TbPd2Ge (Pnma); DFT-r2SCAN; germanium 4p occupation number per atom: 3.0; band center ε_4p − E_F of occupied Ge states: -3.53 eV
Ac3Al2MoO9 (P-3m1); r²SCAN+U; mean atomic volume: 12 Å^3/atom
TaV2AuN (P4/mmm); DFT-r2SCAN; imaginary part of the interband dielectric function at 0.5 eV: 23; imaginary part of the interband dielectric function at 0.75 eV: 24; imaginary part of the interband dielectric function at 1 eV: 24; imaginary part of the interband dielectric function at 1.25 eV: 24; imaginary part of the interband dielectric function at 1.5 eV: 26; imaginary part of the interband dielectric function at 2 eV: 23
Bi2AsTe (R-3m); r²SCAN+rVV10; C11: 90.0 GPa; C12: 55.7 GPa; C13: 50.4 GPa; C33: 70.4 GPa; C44: 37.2 GPa; C14: 23.3 GPa
Sc5Cu2Te (I4/mcm); DFT-r2SCAN; calculated electronic band gap: 0.0 eV
Y6RuBr10 (P-1), Ru-99 Mossbauer data; r²SCAN+rVV10; isomer shift (IS) at the Ru site relative to Ru metal: 0.57 mm/s; Ru quadrupole coupling constant: -1.65 mm/s; electric field gradient V_zz at Ru: -21.3 ×10²¹ V/m²; η_Q(Ru): 0.13
SrLaZnIn (F-43m); DFT-r2SCAN; bulk modulus K: 40 GPa
Ba2ThBe2As4 (C2/m); r²SCAN+rVV10; E_above_hull: 50 meV per atom; E_coh per atom: 4.52 eV atom⁻¹; density: 6.02 g/cm³; formation energy with SOC: -1.099 eV atom⁻¹
CaTa2O6 (P42/mnm); DFT-r2SCAN; mean atomic volume: 13 Å^3/atom [measured: CaTa2O6 (Pnma): volume 12.41 Å³/atom (diffraction)]
FeRh2 (Cm); DFT-r2SCAN; DOS at the Fermi level: 0.78 per eV per atom
YCu3Co4O12 (Im-3); r²SCAN+U shifted to the HSE06 gap; coefficient of direct absorption for 589 nm light: 0.00 per μm; η_max of an ideal 0.5 μm thick solar cell (direct transitions only): 17.2 %
C16H14N2OS (P21); r²SCAN+rVV10; electron band mass: 21.00 m_0